First-principles data

ordered Ti0.5Zr0.5O2 [R-3m, no. 166], at 20 GPa
functional: DFT (PBEsol)
CBM effective mass: 1.27 m₀

tetragonal CdP2
functional: DFT (PBEsol)
ρ: 4.223 g/cm^3
average nearest-neighbour interatomic distance: 2.289 Å
lattice constant a: 5.274 Å
unit-cell edge length c: 19.72 Å
mean Cd-site bond distance (CN = 4): 2.561 Å
expt.: a = 5.28, c = 19.7 Å (tetragonal); CdP2 (tetragonal): density = 4.19 g/cm³

NaLiTi2O4 [C2/m], +2% biaxial strain in the (001) plane
functional: DFT (PBEsol)
longest O bond length in the first coordination shell: 2.312 Å
out-of-plane strain ε⊥ for the (001) orientation: -0.896 %

Zn2PF [P-6m2, no. 187]
functional: r2SCAN meta-GGA
lattice constant a: 4.059 Å
unit-cell edge length c: 4.668 Å
ρ: 4.505 g/cm^3
average nearest-neighbour interatomic distance: 2.334 Å

ZrSnSe4 [P2/m, no. 10]
functional: rev-vdW-DF2
volume: 25.9 Å³/atom

Cu4SnN4 [P-43m, no. 215]
functional: PET-OMat-S (machine-learned potential)
Hill-averaged shear modulus GH: 51.57 GPa
E_VRH: 138.0 GPa
elastic tensor component C11: 211.9 GPa
elastic tensor component C12: 106.3 GPa
elastic tensor component C44: 50.77 GPa

Cs2PbSnBr5Cl [Amm2, no. 38]
functional: DFT (PBEsol)
volume: 38.7 Å³/atom

KH2PO3S [Cm, no. 8]
functional: DFT (PBEsol)
distance from phosphorus to the closest atom in its first coordination shell: 1.556 Å
longest P bond length in the first coordination shell: 1.582 Å

Zr2InC [P63/mmc, no. 194], on the lattice of Ti2InC
functional: DFT (PBEsol)
N(E) within ~0.2 eV of EF: 0.328 states/eV per atom

LiRhIn2 [Fm-3m, no. 225]
functional: DFT (PBE)
ρ: 8.107 g/cm^3
average nearest-neighbour interatomic distance: 2.826 Å
lattice constant a: 6.528 Å
mean Rh-site bond distance (CN = 8): 2.826 Å

ZB InAs, -1.6% biaxial strain in the (001) plane
functional: DFT (PBE)
remark: without LO-TO splitting
highest optical phonon frequency at Γ: 203 cm^-1
expt.: unstrained InAs (F-43m): highest zone-centre phonon = 216.3 cm⁻¹ (Raman line scan)

Ta3W3N4 [P4mm], +1% uniaxial strain along [110], other dimensions held
functional: r2SCAN meta-GGA
N(E) within ~0.2 eV of EF: 0.280 states/eV per atom
strain energy per atom: 2.410 meV atom⁻¹
σ (uniaxial, tension positive): 6.842 GPa